formula  symmetry  case  theory  result  experiment
bcc Nb  -  (110) in-plane biaxial strain of +1.6%  r²SCAN  R at 589 nm 54.12 %; imaginary part of the refractive index at 589 nm 3.181; index of refraction at 193 nm 0.799; imaginary part of the refractive index at 193 nm 2.956  unstrained Nb (Im-3m): refractive index = 2.93 (at 551 nm)
CoPt2Ni5  I4/mmm, tetragonal  -  r²SCAN  net magnetization 0.76 μ_B/atom  -
TaWIrPt5  Amm2, orthorhombic  -  PET-OMat-S (machine-learned potential)  bulk modulus K 269 GPa  -
Rb2CaSe2O8  R-3m, rhombohedral  -  r²SCAN  electron effective mass 0.52 m0  -
PtNb2S4Se2  C2/m, monoclinic  (010) in-plane biaxial strain of +1.2%  SOGGA11  DOS near EF (about ±0.2 eV) 0.181 states/eV per atom  -
In3Al2PSb4  C2, monoclinic  (001) in-plane biaxial strain of -1.5%  r²SCAN  electron effective mass 0.07 m0  -
CsKTi2O12I2  C2, monoclinic  -  HSE06  theoretical band gap 3.80 eV  -
InGa2Sc3N6  Amm2  -  r²SCAN  volume per atom 12.9 Å³ per atom  -
MgSiO3 post-perovskite  -  -  DD-RSH-CAM  theoretical band gap 9.04 eV  MgSiO3 (enstatite, Pbca): band gap = 8.8 eV (300 K, normal-incidence specular reflectance)
Mg4LaAl3  P4/mmm, tetragonal  (100) in-plane biaxial strain of -1%  HSE06  DOS near EF (about ±0.2 eV) 0.323 states/eV per atom; strain energy 1.125 meV atom⁻¹; average in-plane normal stress (+ tensile, − compressive) -0.813 GPa  -
TaTiW4  C2/m, monoclinic  -  PET-MAD-S 1.6 (machine-learned potential)  volume per atom 16.3 Å³ per atom  -
pyrite-type PbO2  -  -  mBEEF  volume per atom 13.0 Å³ per atom  PbO2 (P42/mnm): volume = 13.87 Å³/atom (diffraction)